Calculated properties

ordered Al0.5In0.5GaO3 (No. 164), (0001) in-plane biaxial strain of +1% | PBEsol+D3 | calculated direct band gap: 2.084 eV
antimony telluride (Sb2Te3), sheet, uniaxial strain εyy = +2%, y in-plane and ⊥ shortest lattice vector | HSE06@PBE | calculated direct band gap: 1.155 eV
NaO4I (No. 88), -2.4% axial strain in the [110] direction | HSE06@PBE | calculated direct band gap: 3.990 eV
Ba2BiTaO6 (R-3), +2% biaxial strain in the (0001) plane, other dimensions held | DFT-HSE06 | calculated direct band gap: 3.675 eV [observed: Ba2BiTaO6 (R-3): band gap = 3.2 eV (film, 40 nm, optical absorption)]
ordered CsCd0.5Hg0.5Cl3 (No. 225) | LDA (VWN) | calculated direct band gap: 0.211 eV
cubic perovskite strontium titanate, under 8 GPa pressure | HSE03 | calculated direct band gap: 3.386 eV [observed: SrTiO3 (Pm-3m) at ambient pressure: smallest direct gap = 3.74 eV (photoelectrolysis quantum efficiency)]
ordered Sc0.5Ga0.5N (No. 160) | RPBE | calculated direct band gap: 2.241 eV
Nb2LiAgO6 (No. 146) | DFT (LDA) | calculated direct band gap: 1.845 eV
ordered Sn0.5Si0.5O2 (No. 9), -1% axial strain in the [100] direction | HSE06@PBE | calculated direct band gap: 4.623 eV
hydrogen chloride (HCl) (No. 107), under 1 GPa pressure | GW (G₀W₀@LDA) | calculated direct band gap: 8.394 eV
LiBiO3 (R-3c), on the lattice of LiNbO3 | HSE06+D3(BJ) | calculated direct band gap: 2.565 eV [observed: unstrained LiBiO3 (Pccn): optical gap = 1.8 eV (diffuse reflectance)]
Pb2TiSnO6 (Pmm2), -0.5% uniaxial strain along [100] | DFT-PBE | calculated direct band gap: 1.869 eV
Cs2CuNbSe4 (Fddd), at 0.5 GPa | HSEsol | calculated direct band gap: 2.868 eV
ordered Ge1.5Si1.5N4 (No. 174), (0001) in-plane biaxial strain of +3% | revTPSS | calculated direct band gap: 2.554 eV
ordered Hf0.5Ti0.5I4 (No. 3), -0.5% axial strain in the [010] direction | DFT (LDA) | calculated direct band gap: 1.040 eV
Ba2F2ClI (No. 99), -1% axial strain in the [110] direction | HSE06@PBE | calculated direct band gap: 5.439 eV